Simulation summary

RuMnP2 in No. 11 / GGA-PBEsol / average volume per atom: 12 A^3/atom
Ru3Re in No. 194 / GGA-PBEsol / average volume per atom: 14 A^3/atom
ZrRbCsF6 in No. 156 / r²SCAN / average volume per atom: 18 A^3/atom
Sb2SeTe2 in No. 160 / PBE+D3(BJ) / average volume per atom: 30 A^3/atom; vs measured: Sb2SeTe2 (R-3m): volume 30.32 Å³/atom (302 K, diffraction)
HgZnCs4Cl8 in No. 6 / GGA-PBEsol / average volume per atom: 34 A^3/atom
ZnMgSi2O6 in No. 15 / MACE-MPA-0 (machine-learned potential) / average volume per atom: 11 A^3/atom
Nb2Ca3Sr3O8 in No. 69 / GGA-PBEsol / average volume per atom: 14 A^3/atom
PtZrGe in No. 216 / GGA-PBEsol / average volume per atom: 19 A^3/atom; vs measured: PtZrGe (Pnma): volume 16.91 Å³/atom (295 K, diffraction)
BiSr3BaSb in No. 44 / LDA / average volume per atom: 36 A^3/atom
TiHf2GeO8 in No. 47 / GGA-PBE / average volume per atom: 11 A^3/atom
Al2NP in No. 166 / MACE-MPA-0 (machine-learned potential) / average volume per atom: 12 A^3/atom
K2Cd2O3 in P21/c / PBE+D3(BJ) / average volume per atom: 19 A^3/atom; vs measured: volume 18.24 Å³/atom (diffraction)
ordered Ge0.4Si0.6 in No. 12 / PET-OMAD-S (machine-learned potential) / average volume per atom: 21 A^3/atom
AlGaPSb in No. 17 / MACE-MPA-0 (machine-learned potential) / average volume per atom: 25 A^3/atom
TaNb4VN6 in Amm2 / GGA-PBEsol / average volume per atom: 10 A^3/atom
α-Ga2O3 / r²SCAN / average volume per atom: 10 A^3/atom; vs measured: Ga2O3 (C2/m): volume 10.44 Å³/atom (273 K, diffraction)
PtPd3Ge2Si2 in No. 6 / GGA-PBEsol / average volume per atom: 15 A^3/atom
HgZnS2 in P3m1 / SevenNet-0 (machine-learned potential) / average volume per atom: 24 A^3/atom
AlBP2 in No. 115 / LDA / average volume per atom: 15 A^3/atom
MgZn3O4 in Pm-3m / MACE-MPA-0 (machine-learned potential) / average volume per atom: 10 A^3/atom
MgHg3O4 in P3m1 / MACE-MPA-0 (machine-learned potential) / average volume per atom: 17 A^3/atom
LiCuH2 in I-42d / PET-OMat-S (machine-learned potential) / average volume per atom: 9 A^3/atom
NiCoFe in No. 44 / SevenNet-l3i5 (machine-learned potential) / average volume per atom: 11 A^3/atom
ZrHfS2Se2 in No. 8 / PET-OMAD-S+D3(BJ) (machine-learned potential) / average volume per atom: 21 A^3/atom